First-principles data

compound, space group, case, method, remark, result, observed
Ag1 Au1 O4 Sr2, "C2/m, no. 12", -, r2SCAN, doubtful, static dielectric constant 16.1, -
CsCl-type MnPd, -, "(110) biaxial strain, ε = -1%", r2SCAN+rVV10, not the ground state, density of states within about 0.2 eV of the Fermi level 0.491 states/eV per atom; spin polarisation near the Fermi level -44.16 %; largest spin moment on one atom 4.221 μB, "unstrained MnPd (P4/mmm): ordered moment 4.4 μB (for Mn, neutron diffraction)"
Nb5 Zr1, "Cmmm, no. 65", -, SevenNet-0 (machine-learned potential), -, lowest optical phonon at the zone centre (negative if imaginary) 77.26 cm⁻¹, -
CaLa2SiO6, R-3, -, PBEsol, without LO-TO splitting, highest zone-center phonon frequency 719 cm-1, -
ordered Mg0.75Zn0.25O, "Imm2, no. 44", -, r2SCAN, -, longest distance from Zn to its first shell of neighbours 2.161 Å, -
alpha-GeSe, -, -, r2SCANh, -, computed band gap 1.48 eV, "band gap 1.0 eV (single crystal, optical absorption)"
La1 Li1 S1 Te1, "P3m1, no. 156", -, HSE06, -, computed band gap 2.90 eV, -
O3 Sn2, "P2_1/c, no. 14", "(001) biaxial strain, ε = -0.75%", r2SCAN, -, volume 13.9 Å³/atom, -
Au2 Ga2 Se3 Te1, "C2, no. 5", -, r2SCANh, doubtful: it includes the strain energy of another functional's geometry, energy of mixing from AuGaTe2 and AuGaSe2 in the I-42d structure -3.844 meV/atom, -
Ca1 Ge1 Si3, "Fmm2, no. 42", -, r2SCAN, doubtful: it relaxed to a cell whose proportions differ from the given one's by over 8%, computed band gap 0.00 eV, -
CaPdO3, P63mc, -, SevenNet-0 (machine-learned potential), -, formation energy -1.29 eV/atom, -
Sr2SbAs5, Cm, -, SevenNet-l3i5 (machine-learned potential), -, bulk modulus 31 GPa, -
BaOsAsO6, P312, -, r2SCAN+rVV10, not the ground state, formation energy -1.82 eV/atom, -
Be1 Mg3 S2 Se1 Te1, "Cm, no. 8", "ε_[010] = +0.8%, uniaxial", HSE06, -, computed band gap 3.46 eV, -
BaMgAsH, P3m1, -, DD-RSH-CAM, -, computed smallest direct gap 3.010 eV, -
KLi2F3, I4/mmm, -, HSE06, -, formation energy -2.97 eV/atom, -
Ta6GaSi, Pm-3, -, PBEsol, -, volume 16.6 Å³/atom, -
C3 Si2 Ti1, "I-4m2, no. 119", -, MACE-MPA-0+D3(BJ) (machine-learned potential), -, lowest optical phonon at the zone centre (negative if imaginary) 164.6 cm⁻¹, -
Ge3 Os1 Y1, "I4mm, no. 107", -, PET-OMat-S (machine-learned potential), -, formation energy -0.41 eV/atom, -
Ca4 Ge1 Se5, "I4, no. 79", -, HISS+SOC, doubtful, mean electron effective mass 0.39 m_e, -
Ag5 O3 Zr1, "P31m, no. 157", -, PBEsol, -, density of states within about 0.2 eV of the Fermi level 0.152 states/eV per atom, -
ordered Ge0.125Si0.875, "Cm, no. 8", "(001) biaxial strain, ε = -2.4%", HSE06, -, lattice constant a 12.51 Å; lattice constant b 3.774 Å; lattice constant c 6.777 Å; density 2.830 g/cm³; mean distance to the nearest neighbour 2.326 Å; shortest distance from Si to its first shell of neighbours 2.317 Å, -
As1 In1 S4, "I-4, no. 82", -, r2SCAN, -, density 3.342 g/cm³; mean distance to the nearest neighbour 2.228 Å; lattice constant a 5.826 Å; lattice constant c 9.310 Å; mean distance from the In site to its 4 nearest neighbours 2.492 Å, -
Cd3 Hg1 S2 Se2, "R3m, no. 160", "under biaxial strain of +3% in the (10-10) plane, other dimensions fixed", r2SCANh, -, "computed smallest direct gap 0.967 eV; energy relative to the unstrained cell 18.19 meV/atom; mean in-plane stress, positive in tension 3.369 GPa", -